Computed values

CaSrHf2O6 [Pmm2]; PBE0+D3(BJ); theoretical direct gap E_g,dir 6.471 eV
GaSnB2 [R-3m, No. 166], at 7.5 GPa; r2SCAN+D3(BJ)-ATM; theoretical energy band gap 0.00 eV
TiGeO4 [F-43m, No. 216], on the lattice of SnGeO4; DFT (r2SCAN); theoretical energy band gap 4.05 eV
molybdenum; DFT (r2SCAN); atomic volume 15.7 Å³/atom [experiment: volume = 15.59 Å³/atom (diffraction)]